Within PBEsol, InKRb₂I₂Br₂ [P2/m] is found to have a cell volume per atom of 41 Å^3/atom.

Within MACE-MPA-0 (machine-learned potential), TiTaGe [I4/mmm] is found to have a Voigt–Reuss–Hill shear modulus of 43.18 GPa, a VRH-averaged elastic modulus E of 118.4 GPa, an elastic stiffness constant C11 of 170.0 GPa, an elastic stiffness constant C12 of 162.7 GPa, an elastic stiffness constant C13 of 103.8 GPa and an elastic stiffness constant C33 of 309.8 GPa.

Within MACE-MPA-0 (machine-learned potential), ZnCuY₂As₂O₂ [P4̄m2] (under biaxial strain of +0.8% in the (110) plane) is found to have a cell volume per atom of 17 Å^3/atom.

InPd₆Hf [P4/mmm] was studied in AM05, where its ΔEf equals -0.7 eV per atom.

BiY₃S₄Se₂ [Pm] was studied in rVV10, where its calculated electronic band gap equals 1.8 eV.

Within PBEsol, InCaP [P3m1] (remark: doubtful) is found to have an average high-frequency dielectric constant of 12.29 and a n∞ (orientational average) of 3.506.

ordered Al₀.₇₅Ga₀.₂₅SF [P3m1] was studied in r²SCAN+D3(BJ), where its harmonic average of the effective mass of holes over crystal directions equals 1.951 m₀, its frequency of the highest optical mode at Γ in the computed cell equals 823.4 1/cm and its energy of mixing ΔE_mix (reference states: GaSF and AlSF, both in space group P3m1) equals 0.487 meV/atom.

Within PBEsol, CdK₂RbCsAs₂ [R3m] is found to have a lowest Γ-point phonon frequency excluding acoustic modes (imaginary reported as negative) of 29.95 1/cm.

Within r²SCAN+D3(BJ), TeSe2 [C2/m] (-1% uniaxial strain along [001]) is found to have a cell volume per atom of 28 Å^3/atom.

HgTl [Pm-3m] was studied in LDA, where its electronic DOS in a window of about ±0.2 eV centered on the Fermi energy equals 0.473 states/eV per atom and its mean carrier speed at the Fermi energy equals 12.12 10⁵ m/s.

CsAg3Br4 [Pm-3m] was studied in r²SCAN (remark: doubtful: the cell and its end members may not have kept one structure), where its energy of mixing ΔE_mix (reference states: AgBr and CsBr, both in space group Fm3̄m) equals 264.0 meV/atom.

MoTa₂N₃ [R32] (-1% uniaxial strain parallel to [0001]) was studied in r²SCAN, where its electronic DOS in a window of about ±0.2 eV centered on the Fermi energy equals 0.371 states/eV per atom, its energy relative to the unstrained structure equals 2.231 meV/atom and its axial stress under uniaxial loading (tensile positive) equals -6.990 GPa.

ZnCd₅S₄Se₂ [P3m1] was studied in PET-OMAD-S+D3(BJ) (machine-learned potential), where its incompressibility equals 63 GPa.

GaAl5P6 [P-4m2] (at 4 GPa) was studied in PBEsol (remark: without LO-TO splitting), where its ω_max(Γ) equals 499 1/cm.

MgHf3N4 [Pm-3m] was studied in HSE06, where its isotropic Poisson ratio (VRH) equals 0.212, its aggregate compressional wave velocity VP equals 6.711 km s⁻¹, its S-wave velocity of the polycrystalline material equals 4.058 km s⁻¹ and its elastic-constant Debye temperature TD equals 595.8 K.

Within PBEsol, Ag2SnS2Te [Cmc21] is found to have a ΔEf of -0.2 eV per atom.

Within LDA, Al₃ScInSb₅ [Imm2] is found to have a harmonic average of the effective mass of holes over crystal directions of 0.371 m₀.

Within mTASK, Rb₂SeCl₆ [Fm3̄m] is found to have a calculated direct band gap of 3.477 eV.

Within PBEsol, IrPtRu2Ni4Si4 [I4mm] is found to have a cell volume per atom of 12 Å^3/atom.

Within PBEsol, In₂ScYN₄ [P4mm] (-1% uniaxial strain parallel to [001]) is found to have a cell volume per atom of 13 Å^3/atom.

Within MS0, CuLa₂ [I4/mcm] is found to have a calculated electronic band gap of 0.0 eV.

LiAu₃Y₄ [P4/mmm] (+2.4% biaxial strain parallel to (001), zero out-of-plane strain) was studied in HSE06, where its electronic DOS in a window of about ±0.2 eV centered on the Fermi energy equals 0.495 states/eV per atom, its energy relative to the unstrained structure equals 13.55 meV/atom and its average in-plane stress (σxx + σyy)/2 (tensile > 0) equals 3.439 GPa.

Within LDA+SOC, NiHfC [P6̄2m] (remark: doubtful: the average over energy may be far from the value at the Fermi level itself, and can even change the other way) is found to have an electronic DOS in a window of about ±0.2 eV centered on the Fermi energy of 0.286 states/eV per atom.

InAg₂ [Immm] was studied in PBEsol, where its ΔEf equals 0.0 eV per atom.

Within r²SCAN+D3(BJ), AlCl₂I [C2/m] is found to have a calculated electronic band gap of 4.4 eV.

Within LDA, Mn₄NiCo₃ [Im3̄m] is found to have a ΔEf of 0.2 eV per atom.

LaAu2Si2 [I4/mmm] was studied in MS0, where its cell volume per atom equals 19 Å^3/atom. In experiments on it, the volume is 19.15 Å³/atom (diffraction).

Within HSE06, Ca₃SeC₃ [Cmmm] (+1.5% uniaxial strain parallel to [010]) is found to have a cell volume per atom of 21 Å^3/atom.

Sn2STe3 [Cm] was studied in rVV10 (remark: without LO-TO splitting), where its ω_max(Γ) equals 293 1/cm.

Within HSE06, ScLaPS [R3m] (using the LaYPS cell parameters) is found to have an electronic DOS in a window of about ±0.2 eV centered on the Fermi energy of 0.345 states/eV per atom and a mean carrier speed at the Fermi energy of 6.439 10⁵ m/s.

Rh₆LiSi₄ [P6̄m2] was studied in SOGGA, where its electronic DOS in a window of about ±0.4 eV centered on the Fermi energy equals 0.431 states/eV per atom.

Zn₄LaMg₂ [I4/mmm] was studied in PET-OMAD-S (machine-learned potential), where its cell volume per atom equals 19 Å^3/atom.